## Ga (Cmce), +2.4% biaxial strain in the (100) plane
SevenNet-l3i5 (machine-learned potential) results
remark: without LO-TO splitting
highest zone-center phonon: 173 cm-1
experiment: unstrained Ga (Cmce): highest zone-centre phonon = 246 cm⁻¹ (Raman scattering)

## GaAlN₂ (P3m1), -2.25% strain along the [0001] axis, no transverse cell relaxation
PET-OMat-S (machine-learned potential) results
remark: without LO-TO splitting
highest zone-center phonon: 715 cm-1

## MgZnSSe (P3m1), uniaxial strain ∥ [0001]: +0.8%
GGA-PBEsol results
remark: without LO-TO splitting
highest zone-center phonon: 349 cm-1

## θ-CuGa2 (P4/mmm), +4.5% biaxial strain in the (001) plane, other dimensions held
r²SCAN results
remark: without LO-TO splitting
highest zone-center phonon: 215 cm-1

## beta-NaS, at a pressure of 6 GPa
GGA-PBE results
remark: without LO-TO splitting
highest zone-center phonon: 454 cm-1
experiment: NaS (P63/mmc) at ambient pressure: highest zone-centre phonon = 450 cm⁻¹ (powder, Raman)

## Na₂SnPbI₆ (P4/mmm)
GGA-PBEsol results
remark: without LO-TO splitting
highest zone-center phonon: 125 cm-1

## Mg₂TiSiO₆ (R3), uniaxial strain ∥ [0001]: +1%
MACE-MPA-0 (machine-learned potential) results
remark: without LO-TO splitting
highest zone-center phonon: 717 cm-1

## In₂ScN₃ (Cmc2₁)
PET-OMAD-S+D3(BJ) (machine-learned potential) results
remark: without LO-TO splitting
highest zone-center phonon: 606 cm-1

## HfTaSiGe (Pm)
MACE-MPA-0 (machine-learned potential) results
remark: without LO-TO splitting
highest zone-center phonon: 368 cm-1

## InSb (P4/mmm), at 1 GPa
PET-MAD-S 1.6 (machine-learned potential) results
remark: without LO-TO splitting
highest zone-center phonon: 131 cm-1
experiment: InSb (F-43m) at ambient pressure: highest zone-centre phonon = 184.8 cm⁻¹

## NiAl2 (Immm)
GGA-PBE results
remark: without LO-TO splitting
highest zone-center phonon: 440 cm-1

## Al₄As₃Sb (R3m), at a pressure of 4 GPa
SevenNet-0 (machine-learned potential) results
remark: without LO-TO splitting
highest zone-center phonon: 362 cm-1

## MgZnO₂ (Pmc2₁), uniaxial strain ∥ [100]: -1%
rigid-ion Morse (force field) results
remark: without LO-TO splitting
highest zone-center phonon: 644 cm-1

## NbMnCoAl (F-43m)
r²SCAN results
remark: without LO-TO splitting
highest zone-center phonon: 341 cm-1

## InBN₂ (P3m1)
GGA-PBEsol results
remark: without LO-TO splitting
highest zone-center phonon: 1239 cm-1

## LiTiV₂O₆ (Cm)
PET-OMat-S (machine-learned potential) results
remark: without LO-TO splitting
highest zone-center phonon: 695 cm-1

## alpha-TiNBr (Pmmn), -4.5% uniaxial strain along [001], other dimensions held
vdW-DF-C09 results
remark: without LO-TO splitting
highest zone-center phonon: 661 cm-1

## TiWN₂ (R3̄m), at the lattice parameters of TiNbN₂
GGA-PBE results
remark: without LO-TO splitting
highest zone-center phonon: 525 cm-1

## Ir₄GeSi₃ (Pm)
PET-OMat-S (machine-learned potential) results
remark: without LO-TO splitting
highest zone-center phonon: 411 cm-1

## In₂SSe₂ (P6̄m2)
MACE-MPA-0 (machine-learned potential) results
remark: without LO-TO splitting
highest zone-center phonon: 333 cm-1

## Mo₃Fe₃Al₂ (R3̄m)
MACE-MPA-0 (machine-learned potential) results
remark: without LO-TO splitting
highest zone-center phonon: 303 cm-1

## Ag₂GeTe₃ (Cc)
MACE-MPA-0 (machine-learned potential) results
remark: without LO-TO splitting
highest zone-center phonon: 191 cm-1

## Mg₂SO (P4/mmm), (001) plane strained biaxially by -0.5%
GGA-PBEsol results
remark: without LO-TO splitting
highest zone-center phonon: 477 cm-1

## In₂Ga₃AlP₆ (P3m1)
GFN1-xTB (tight binding) results
remark: without LO-TO splitting
highest zone-center phonon: 382 cm-1

## rutile GeO2 (P42/mnm)
GGA-PBEsol results
remark: without LO-TO splitting
highest zone-center phonon: 818 cm-1
experiment: highest zone-centre phonon = 873 cm⁻¹ (rutile-type, 300 K, micro-Raman spectroscopy)

## PtTe2, sheet, +2% biaxial strain in its plane
GGA-PBEsol results
remark: without LO-TO splitting
highest zone-center phonon: 178 cm-1

## KZn₂ (Fd3̄m)
GGA-PBE results
remark: without LO-TO splitting
highest zone-center phonon: 137 cm-1

## CsPbIF₂ (P4/mmm)
GGA-PBE results
remark: without LO-TO splitting
highest zone-center phonon: 109 cm-1

## InSn (Cmme), at a pressure of 1 GPa
GGA-PBE results
remark: without LO-TO splitting
highest zone-center phonon: 90 cm-1

## BN (Fmm2), (010) plane strained biaxially by -1.5%
LDA results
remark: without LO-TO splitting
highest zone-center phonon: 1481 cm-1
experiment: unstrained BN (hexagonal, P63/mmc): highest zone-centre phonon = 1370 cm⁻¹ (Lorentz oscillator parameters from literature infrared data)

## GaAlNSb (P3m1)
PET-OMat-S (machine-learned potential) results
remark: without LO-TO splitting
highest zone-center phonon: 732 cm-1

## AlB₂PAs₂ (P3m1)
MACE-MPA-0 (machine-learned potential) results
remark: without LO-TO splitting
highest zone-center phonon: 501 cm-1